How well do first-principles methods describe TmCd (Pm-3m)?

Volume
- calculated, PBE+D3+U: 26.09 Å³/atom
- calculated, GGA-PBE: 27.06 Å³/atom
- measured: 24.21 Å³/atom (diffraction)

Lattice constant a
- calculated, GGA-PBE: 3.782 Å
- measured: 3.645 Å (diffraction)